FeNi₂F₉ (iron nickel fluoride) in P-3m1, No. 164 by PBE+U -> largest spin moment on one atom 4.370 μB
CsCl-type CsH in Pm-3m, No. 221, under +1.5% shear between [110] and [001] by PBE0 -> calculated smallest direct gap 4.280 eV; vs expt.: CsH (Fm-3m): band gap = 4.4 eV (at zero pressure)
ZrTaGe₂ (zirconium tantalum germanide) in Pmmm, No. 47 by PET-OMAD-S (machine-learned potential) -> bulk modulus 142 GPa
AgNO₃ in R-3c, No. 167 by DFT (r2SCAN) -> volume 13 Å³/atom; vs expt.: AgNO3 (Pbca): volume = 12.97 Å³/atom (diffraction)
Zr₂WVO₈ (zirconium tungsten vanadium oxide) in Cmmm, No. 65 by DFT (PBEsol) -> volume 12 Å³/atom
NaLiSe (sodium lithium selenide) in F-43m, No. 216, -2.25% biaxial strain in (001), no Poisson relaxation by GLLB-SC -> mean electron effective mass 0.31 m_e
Ta5NbN6 in P-6, -2.4% uniaxial strain along [11-20] by DFT (PBEsol) -> lattice constant a 5.191 Å, lattice constant c 5.816 Å, density 13.46 g/cm³, mean distance to the nearest neighbour 2.063 Å, shortest distance from N to its first shell of neighbours 2.015 Å, longest distance from N to its first shell of neighbours 2.165 Å
ordered W₀.₅Mo₀.₅S₁.₇₅Te₀.₂₅ in P3m1, No. 156 by GFN1-xTB (tight binding) (remark: without LO-TO splitting) -> highest zone-center phonon frequency 448 cm-1